Calculated properties

## ZrSnS4, sheet
DFT-HSE06 results
conduction band minimum below the vacuum level: 5.95 eV

## lonsdaleite germanium, [11-20] axis strained uniaxially by +1.6%
PET-OMat-S (machine-learned potential) results
frequency of the lowest Γ-point optical mode (negative values denote imaginary frequencies): 48.49 cm⁻¹

## W4SeTe7 (P3m1)
rev-vdW-DF2 results
average volume per atom: 24.8 A^3/atom

## In2GaAlS6 (R3)
MACE-MPA-0 (machine-learned potential) results
remark: without LO-TO splitting
ω_max(Γ): 331 cm⁻¹

## monoclinic ordered Ba0.5Sr0.5Hf0.5Ti0.5O3 (Cm), [001] axis strained uniaxially by +2%
DFT-PBE results
average volume per atom: 13.6 A^3/atom

## orthorhombic ordered NiGe0.5Si0.5 (Pmn21), +2.4% strain along [001], no Poisson relaxation
DFT-PBE results
DOS within ~0.2 eV of EF: 0.309 states/eV per atom
E_strain: 4.843 meV/atom
axial stress under uniaxial loading (tensile positive): 4.790 GPa

## trigonal Sr2H3I (P-3m1), [1-100] axis strained uniaxially by +2%
GW (G0W0@PBE) results
calculated electronic band gap: 3.67 eV

## BiSbTe3 (R3m), +4.5% shear strain between [11-20] and [1-100]
HSE03 results
remark: doubtful: the gap is so narrow that the bands may be crossed or inverted
calculated electronic band gap: 0.08 eV

## rhombohedral Bi2Te2Se (R-3m), -3% equibiaxial strain in (0001)
PBE+D3(BJ) results
E_strain: 13.32 meV/atom
half-trace of the in-plane stress tensor (compression negative): -2.306 GPa

## MgZnO2 (Pmn21), -3% uniaxial strain along [010]
rigid-ion Morse (force field) results
E_strain: 2.929 meV/atom
axial stress under uniaxial loading (tensile positive): -2.560 GPa

## orthorhombic YScAlN3 (Imm2)
DFT-PBEsol results
hole eff. mass (directional harmonic avg.): 0.412 mₑ

## rhombohedral ordered Hf0.8Zr0.2N (R-3m)
DFT-PBEsol results
enthalpy of formation: -1.98 eV atom⁻¹

## Ruddlesden-Popper barium orthoplumbate
PW91 results
calculated electronic band gap: 0.96 eV
experimental value: optical gap = 1.45 eV (from a Tauc plot, at an unstated temperature, by diffuse reflectance, on a powder)

## orthorhombic HfTeO4 (Cmmm)
RPBE results
remark: doubtful
CBM effective mass: 0.45 mₑ

## monoclinic ordered Ga1.5Al0.5O3 (Cm)
DFT-PBEsol results
min. Al–1NN distance: 1.870 Å
longest Al–neighbour distance in the first coordination sphere: 2.021 Å

## spinel nickel germanate, +1.5% (001) biaxial strain, out-of-plane dimension fixed
DFT (LDA) results
magnetic moment per atom: 0.57 μ_B/atom